First-principles data

At the DFT-r2SCAN level, Cl$_6$CsRbSr$_2$ in Amm2 shows a longest distance from Sr to its first shell of neighbours of 2.925 Å.
At the DFT-PBEsol level, HfN$_2$Ru in P$\bar{6}$m2 shows a density of states within about 0.2 eV of the Fermi level of 0.665 states/eV per atom.
According to DFT-r2SCAN, ordered Sn$_{0.5}$Ge$_{0.5}$C in Cm (+1% biaxial strain in the (001) plane) has a hole mass (harmonic mean over directions) of 0.368 m_e, an energy relative to the unstrained cell of 3.371 meV/atom and a mean in-plane stress, positive in tension of 3.971 GPa.
According to rVV10, Co$_3$IrSi$_4$ in R3 has a shear modulus (Hill average) of 91.71 GPa, a Young's modulus (Hill average) of 241.0 GPa, an elastic constant C11 of 332.4 GPa, an elastic constant C12 of 151.9 GPa, an elastic constant C13 of 150.5 GPa and an elastic constant C33 of 372.7 GPa.
At the DFT-r2SCAN level, Sc2In2GaN5 in Cm (+3% shear strain between [100] and [010]) shows a calculated band gap of 2.1 eV.
At the DFT-r2SCAN level, CdO in Fm-3m shows a volume of 13 Å³ per atom. Experiment gives it a volume of 12.95 Å³/atom (diffraction).
According to DFT (LDA), vacancy-ordered double perovskite cesium hexachloromolybdate(IV) in Fm$\bar{3}$m has a density of states within about 0.2 eV of the Fermi level of 0.633 states/eV per atom, a spin polarisation near the Fermi level of 100 %, a shear modulus (Hill average) of 9.27 GPa, a Young's modulus (Hill average) of 24.19 GPa, an elastic constant C11 of 28.70 GPa and an elastic constant C12 of 16.52 GPa.
At the revPBE level, VO2 in Fm-3m (remark: without LO-TO splitting) shows a highest zone-center phonon frequency of 537 cm⁻¹. Measurements on VO2 (low-temperature phase, P21/c) find a highest zone-centre phonon of 710 cm⁻¹ (infrared-active, E perpendicular to a_m, infrared spectroscopy).
According to SevenNet-l3i5 (machine-learned potential), Ga6AlSb7 in R3 has a formation energy of -0.1 eV per atom.
According to DFT-r2SCAN, AsGa$_3$O$_{12}$P$_2$ in C2 (-0.8% biaxial strain in the (001) plane) has a calculated smallest direct gap of 4.638 eV.
At the DFT-PBE level, Ga$_{13}$Nb$_5$ in Cmmm (-2% uniaxial strain along [001]) shows a longest distance from Ga to its first shell of neighbours of 3.232 Å and a mean transverse strain of 0.701 %.
According to DFT-PBE, C$_2$SiZr in P3m1 has a lowest optical phonon at the zone centre (negative if imaginary) of 30.18 cm⁻¹.
According to PET-MAD-S 1.6 (machine-learned potential), Y2InN3 in P-3m1 has a formation energy of -1.3 eV per atom.
At the SCAN level, Ga$_2$In$_2$SeTe$_3$ in Fmm2 shows a calculated band gap of 0.0 eV.
At the DFT-r2SCAN level, ZrTi3NbN5 in I4mm (+1.2% biaxial strain in the (001) plane) shows a strain normal to the (001) plane of -0.538 %.
At the SCAN level, O$_3$PbV in P4mm (+2.25% biaxial strain in the (001) plane) shows a largest spin moment on one atom of 0.978 μB.
At the AM05 level, Na2NiO2 in Cmc21 shows a formation energy of -1.2 eV per atom.
At the DFT-PBEsol level, alpha-silicon nitride (-0.8% uniaxial strain along [0001]) shows a lattice constant a of 7.788 Å, a lattice constant c of 5.590 Å, a density of 3.173 g/cm³, a mean distance to the nearest neighbour of 1.729 Å, a shortest distance from N to its first shell of neighbours of 1.722 Å and a longest distance from N to its first shell of neighbours of 1.749 Å. In experiments on unstrained Si3N4 (α, P31c), a = 7.748, c = 5.617 Å (polycrystal, X-ray diffraction) and the density is 3.18 g/cm³ (ceramic, sintered).
At the DFT-PBEsol level, BaCaNb$_2$O$_6$ in P4/mmm (remark: doubtful) shows a density of states within about 0.2 eV of the Fermi level of 0.244 states/eV per atom.
According to DFT-PBEsol, Co2Ni2SiGe3 in Pm has a formation energy of -0.4 eV per atom.
According to HSE06@PBE, ordered WS$_{0.5}$Se$_{1.5}$ in P3m1 (-1% uniaxial strain along [1-100]) has a calculated band gap of 1.2 eV.
According to DFT-r2SCAN, Ag$_2$AuBi$_2$ in Cmce (at 2 GPa) has a density of states within about 0.2 eV of the Fermi level of 0.404 states/eV per atom.
At the DFT-r2SCAN level, Ge$_2$Si$_3$Sn in P3m1 (+0.5% biaxial strain in the (0001) plane) shows a calculated smallest direct gap of 0.412 eV.
According to r2SCAN+D4, AgBr$_3$Cu$_2$ in I$\bar{4}$m2 has a calculated band gap of 0.8 eV.
At the DFT-PBE level, Ag$_2$AlSn in P$\bar{6}$m2 shows a mean Fermi velocity of 11.32 10⁵ m/s.
According to DFT-PBE, La$_7$Ni$_3$ in P6$_3$mc (-1% biaxial strain in the (10-10) plane) has a density of states within about 0.4 eV of the Fermi level of 1.161 states/eV per atom, an energy relative to the unstrained cell of 1.111 meV/atom and a mean in-plane stress, positive in tension of -0.528 GPa.
At the DFT-PBEsol level, NiPd in R$\bar{3}$m shows a volume of 13 Å³ per atom.
At the vdW-DF level, hcp copper in P6$_3$/mmc shows a density of states within about 0.2 eV of the Fermi level of 0.319 states/eV per atom and a mean Fermi velocity of 10.62 10⁵ m/s.
According to MACE-MPA-0 (machine-learned potential), AuPdSn$_8$ in C222 (+1.5% uniaxial strain along [010]) has an energy relative to the unstrained cell of 0.732 meV/atom and a uniaxial stress, positive in tension of 0.615 GPa.
According to DFT-r2SCAN, TiMoS2Te2 in P-6m2 has a density of states within about 0.2 eV of the Fermi level of 0.651 states/eV per atom.
At the rigid-ion Morse (force field) level, GeLi$_2$O$_5$Ti in P4/nmm (at 10 GPa) (remark: doubtful: it relaxed to a cell whose proportions differ from the given one's by over 8%) shows a volume of 10 Å³ per atom.
According to DFT-PBEsol, a nanosheet of SnO (tin monoxide) (+2% uniaxial strain along a shortest lattice vector) has an energy relative to the unstrained cell of -0.237 meV/atom and a uniaxial stress, positive in tension of -0.121 N/m.